Simulation summary

* ZrTiO4 in Cmmm, -1.6% equibiaxial strain in (100): GW (G0W0@PBEsol) computed smallest direct gap 3.858 eV [experiment: unstrained ZrTiO4 (alloy, Pbcn): band gap 3.65 eV (diffuse reflectance at room temperature)]
* InGa3O6 in Cm, +1% equibiaxial strain in (010): HSE06@PBE computed smallest direct gap 3.383 eV [experiment: In0.5Ga1.5O3 (alloy, monoclinic beta-Ga2O3 type (dominant), C2/m): band gap 4.55 eV (film)]
* YScO3 in P3m1: GW (G0W0@PBE) computed smallest direct gap 5.793 eV
* Sb2SSeI2, sheet, +1.5% biaxial strain in its plane: HSE06@PBE computed smallest direct gap 2.340 eV
* Cu4Cl3Br in P3m1: DFT-PBE computed smallest direct gap 0.384 eV
* TiS3 in P21/m, with the lattice vectors of HfS3: PBE+D3(BJ) computed smallest direct gap 0.513 eV [experiment: unstrained TiS3 (P21/m): band gap 1.0 eV]
* Cd2SeTe in P3m1, +1.5% equibiaxial strain in (0001): PBE0@PBE computed smallest direct gap 1.547 eV
* Hf2SnO6 in P-3m1, at a pressure of 10 GPa: GW (G0W0@PBEsol) computed smallest direct gap 4.703 eV
* SnSi5C6 in Cm, uniaxial [001] strain of +1.5%, laterally clamped: HSE06@PBE computed smallest direct gap 3.308 eV
* Ga2TeSe in P-6m2, -0.8% uniaxial strain along [1-100]: HSE06@PBE computed smallest direct gap 0.821 eV [experiment: GaTe0.5Se0.5 (alloy, monoclinic, C2/m): band gap 1.8 eV (nanostructure, photoluminescence)]
* LuTlPI in R3m, -2.4% equibiaxial strain in (0001): TASK computed smallest direct gap 3.373 eV
* CsPbBrCl2 in P4/mmm: GW (G0W0@PBE) computed smallest direct gap 2.710 eV [experiment: CsPbBrCl2 (alloy, Pnma): band gap 2.88 eV]
* SnSe, sheet, +2% biaxial strain in its plane: HSE06@PBE computed smallest direct gap 1.301 eV
* CsI in Fm-3m: GW (G0W0@PBE) computed smallest direct gap 5.990 eV [experiment: CsI (Pm-3m): band gap 6.4 eV (host lattice of activated phosphor)]
* Ge3HfTi2O9 in P4/mmm: hybrid DFT (HSE06) computed smallest direct gap 3.014 eV
* Sn3GeS8, sheet, +2% uniaxial strain along a shortest lattice vector: DFT (r2SCAN) computed smallest direct gap 1.579 eV
* Zn2As2O7 in C2/m: HSE06@PBE computed smallest direct gap 3.959 eV
* TaVO5 in Pm: hybrid DFT (HSE06) computed smallest direct gap 2.504 eV
* Ba3ZrTi2O9 in P4/mmm: PBE0 computed smallest direct gap 4.017 eV
* Ga2Al4AsPSb4 in P3m1, -2.4% (0001) biaxial strain, out-of-plane dimension fixed: PBEsol+D3(BJ) (remark: doubtful: the gap is so narrow that the bands may be crossed or inverted) computed smallest direct gap 0.099 eV
* 2H-SiC in P63mc, started as wurtzite: GFN1-xTB (tight binding) computed smallest direct gap 4.218 eV [experiment: SiC (cubic, F-43m): smallest direct gap 6.0 eV (300 K)]
* TiSiO4 in P-6m2, uniaxially strained by +1% along [11-20]: B3LYP computed smallest direct gap 5.702 eV
* antifluorite Mg2Si: PBE+D3(BJ) computed smallest direct gap 2.109 eV [experiment: smallest direct gap 2.17 eV (roughly, at 77 K, by reflectivity)]
* Ge2BiSb3Te8 in Cm, -2.4% uniaxial strain along [100]: HSE06@PBE (remark: doubtful: the step to a band edge, which was taken from another method's bands, may not hold here) computed smallest direct gap 0.451 eV